Simulation summary

When Gd2NiZn3 (space group Pmm2, No. 25) is calculated with r²SCAN, the computed E_gap is 0.00 eV.

When SbS2 (space group C2/m, No. 12) is calculated with r2SCAN+D3(BJ), the computed lowest direct bandgap is 1.650 eV.

When B2Al5As4Bi3 (space group R3m, No. 160) is calculated with PET-OMat-S (machine-learned potential), the V/N is 24.4 Å³/atom.

We ran GGA-PBEsol on SrAuPb2Ge (space group I4mm, No. 107) and found that its V/N is 27.0 Å³/atom.

We ran CHGNet 0.3.0 (machine-learned potential) on double perovskite Ca3WO6 (ε_[100] = +2.4%, uniaxial) and found that its V/N is 13.5 Å³/atom. As measured, unstrained Ca3WO6 (P21/c) has a volume of 12.91 Å³/atom (diffraction).

We ran PET-MAD-S 1.6 (machine-learned potential) on AuPd4 (space group I4/mmm, No. 139) and found that its V/N is 15.5 Å³/atom.

When Ba2La2O5 (space group P21/c, No. 14) is calculated with r²SCAN (remark: doubtful), the electron band mass is 1.93 mₑ.

When Y3Ta2N5O2 (space group I4/mmm, No. 139) (P = 5 GPa) is calculated with HSE, the V/N is 12.9 Å³/atom.

When bcc Ni is calculated with GGA-PBEsol, the net magnetic moment μ is 0.55 μ_B/atom. Experiment gives Ni (bcc, Im-3m) a saturation moment per atom of 0.52 μB (film, grown on GaAs(100), thickness up to 3.5 nm).

We ran r2SCAN+rVV10 on Ni4AgGa (space group Cmmm, No. 65) and found that its V/N is 11.9 Å³/atom.

We ran r²SCAN on Mg2Ni (space group Fm-3m, No. 225) and found that its wavenumber of the lowest-lying optical phonon at the Brillouin zone centre (negative if imaginary) is 211.2 cm⁻¹.

When Cu4CdHgI8 (space group Amm2, No. 38) is calculated with HSE, the computed E_gap is 2.06 eV.